Computed values

Task: estimate the r2SCAN+rVV10 result for Pb2SnZr3O9 (space group P4/mmm).
Answer: directionally averaged hole effective mass (harmonic mean) 0.499 m₀

Q: What does vdW-DF-C09 give for MnAu5Ag2 (space group I4/mmm)?
A: The net magnetization is 0.5 μB per atom.

Task: estimate the GGA-PBEsol result for EuCd2P2 (space group P-3m1).
Answer: net magnetization 1.4 μB per atom
When it is measured, the saturation moment per atom is 1.38 μB (trigonal CaAl2Si2-type, 1.8 K, magnetometry).

Q: What does GGA-PBEsol give for lead(II) tungstate (space group I4_1/amd) (remark: without LO-TO splitting)?
A: The highest phonon wavenumber at q = 0 (without LO–TO splitting) is 935 cm-1.
In the lab, PbWO4 (scheelite, I41/a) shows a highest zone-centre phonon of 906 cm⁻¹ (300 K, Raman scattering).

Task: estimate the GGA-PBEsol result for MgCuAgI4 (space group Ama2).
Answer: me* 0.22 m₀

Task: estimate the MGGAC result for indium orthoniobate (space group P2/c) (ε_biax = +1% in the (001) plane).
Answer: directionally averaged hole effective mass (harmonic mean) 2.015 m₀

Q: What does GGA-PBEsol give for In2Ga2NSb3 (space group P3m1)?
A: The density of states within about 0.2 eV of the Fermi energy is 0.318 states/eV per atom.

Q: What does GGA-PBEsol give for Ti2Co2SiGe (space group P2_1/m) (at a pressure of 8 GPa)?
A: The mean atomic volume is 12 Å3/atom.

Task: estimate the r²SCAN result for barium metaborate (space group R3c) (-2% [0001] uniaxial strain).
Answer: computed lowest direct bandgap 5.627 eV

Q: What does PBEsol+D3(BJ) give for CsKSF6 (space group P312) (remark: doubtful)?
A: The directionally averaged hole effective mass (harmonic mean) is 3.674 m₀.

Task: estimate the MACE-MPA-0 (machine-learned potential) result for CsAuHgS2 (space group Cmme) (remark: without LO-TO splitting).
Answer: highest phonon wavenumber at q = 0 (without LO–TO splitting) 326 cm-1

Q: What does PET-OMat-S (machine-learned potential) give for In4PSb3 (space group I222)?
A: The E_form is 0.0 eV atom⁻¹.

Task: estimate the HSE result for Sr2YO3F (space group P4/nmm).
Answer: mean atomic volume 17 Å3/atom

Q: What does SevenNet-l3i5 (machine-learned potential) give for AsInO3 (space group Pnma)?
A: The mean atomic volume is 13 Å3/atom.

Q: What does mBEEF give for BeCdZnSe3 (space group Imm2) (-1.2% uniaxial strain along [010])?
A: The E_strain is 1.036 meV atom⁻¹ and the σ (uniaxial, tension positive) is -1.212 GPa.

Q: What does r²SCAN give for elemental iron (space group Fm-3m) (+1% [111] uniaxial strain)?
A: The computed electronic band gap is 0.0 eV.
As measured, unstrained Fe (Im-3m) has a band gap of 0 eV (a metal, no gap).

Task: estimate the TASK result for Mg2HgZnS4 (space group Cm).
Answer: threshold energy for strong absorption (10 per micrometer) 3.360 eV, R(589 nm) 14.52 %, refractive index at a wavelength of 589 nm 2.231, extinction coefficient at 589 nm 0.000, refractive index at a wavelength of 193 nm 2.492 and extinction coefficient at 193 nm 0.430

Task: estimate the vdW-DF-C09 result for C6H14AgN4O12 (space group P-1) (remark: doubtful: it includes the strain energy of another functional's geometry).
Answer: E_form -0.9 eV atom⁻¹

Task: estimate the HSE result for C6H28N6S6Ge2 (space group P-1) (at the lattice parameters of C6H28N6S6Sn2).
Answer: computed lowest direct bandgap 3.822 eV

Task: estimate the v2-sregTM result for SrTiSb (space group I4/mmm).
Answer: density of states within about 0.2 eV of the Fermi energy 1.079 states/eV per atom

Q: What does HISS give for hafnium(III) nitride (space group P6_3/mmc)?
A: The density of states within about 0.2 eV of the Fermi energy is 0.190 states/eV per atom.

Q: What does N12 give for FeCo2Pt4Ni (space group P2/m) (ε_biax = -0.5% in the (100) plane)?
A: The density of states within about 0.2 eV of the Fermi energy is 1.165 states/eV per atom, the spin polarisation near the Fermi level is -58.79 % and the maximum atom-resolved spin moment is 2.757 μB.

Q: What does r2SCAN+D3(BJ) give for Sn3S2Se2Te2 (space group P3m1)?
A: The E_form is -0.3 eV atom⁻¹.

Task: estimate the AM05 result for Hg2InAlCl4 (space group Cm) (remark: doubtful: it relaxed to a cell whose proportions differ from the given one's by over 8%).
Answer: computed electronic band gap 1.0 eV

Q: What does WC give for MnWP2 (space group P6_3/mmc) (remark: doubtful: it includes the strain energy of another functional's geometry)?
A: The E_form is -0.6 eV atom⁻¹.

Task: estimate the PET-OMat-S (machine-learned potential) result for Y2Ag2Cd3 (space group C2/m).
Answer: E_form -0.3 eV atom⁻¹

Q: What does r2SCAN+rVV10 give for Hf2TaS2Se4 (space group P3m1) (+0.8% [0001] uniaxial strain)?
A: The mean lateral strain ε_lat is -0.044 %.

Task: estimate the PBE0 result for HgInN3O6 (space group R3).
Answer: computed lowest direct bandgap 3.722 eV

Q: What does r²SCAN give for Hf5BSn3 (space group P6_3/mcm)?
A: The density is 11.84 g/cm³, the average nearest-neighbor distance is 2.682 Å, the unit-cell parameter a is 8.434 Å, the lattice constant c is 5.733 Å and the mean radius of the first coordination shell around the hafnium site is 2.786 Å.

Q: What does optB88-vdW give for TaTi5 (space group P6/mmm)?
A: The computed electronic band gap is 0.0 eV.

Q: What does HSE12s give for Zr2CoNiSi2 (space group C2/m) (+1.5% [100] uniaxial strain)?
A: The density of states within about 0.2 eV of the Fermi energy is 0.372 states/eV per atom, the E_strain is 2.928 meV atom⁻¹ and the σ (uniaxial, tension positive) is 4.256 GPa.

Task: estimate the rev-vdW-DF2 result for MoMnSe4 (space group C2/m) (at the lattice parameters of CrMnSe4).
Answer: density of states within about 0.2 eV of the Fermi energy 0.712 states/eV per atom, spin polarisation near the Fermi level -15.84 % and maximum atom-resolved spin moment 2.807 μB